Simulation summary

Calculations on Ge<sub>2</sub>Sb<sub>2</sub>Te<sub>5</sub> [Cm] with r2SCAN+rVV10 (remark: has imaginary modes; without LO-TO splitting) yield a highest zone-center phonon frequency of 166 cm-1. As measured, Ge2Sb2Te5 (alloy, P-3m1) has a highest zone-centre phonon of 173.4 cm⁻¹ (Raman scattering at 633 nm).

With r2SCAN+U, we obtain for Ca<sub>2</sub>Fe<sub>9</sub>O<sub>13</sub> (calcium iron oxide) [C2/m] a volume of 10.7 Å³/atom.

With r2SCAN meta-GGA, we obtain for CaCu<sub>4</sub>In intermetallic [F-43m] a plasma energy of 5.1 eV, a root mean square Fermi speed of 0.57 ×10⁶ m/s, a coupling weighted logarithmic mean phonon energy of 14 meV, a coupling weighted root mean square phonon energy of 17 meV, a lambda times mean square phonon energy of 100 meV² and a phonon energy below which half of lambda lies of 14 meV.

Calculations on CuGaTe<sub>2</sub> (copper gallium telluride) [P3m1] with r2SCAN + SOC (remark: The undoped crystal's own electrons and holes change the coefficient by 10 μV/K or more up to 10²⁰ per cm³ at 300 K, up to 10²¹ at 600 K and up to 10²¹ at 900 K, and the second set's often at heavier doping and lower temperature too. Those values, of which some even have their sign reversed, hang on the overlap, and on giving electrons and holes the same relaxation time. r2SCAN can close a real gap) yield a undoped Seebeck coefficient with scattering by density of states (300 K) of -20 μV/K, a undoped Seebeck coefficient with scattering by density of states (600 K) of -17 μV/K and a undoped Seebeck coefficient with scattering by density of states (900 K) of -16 μV/K.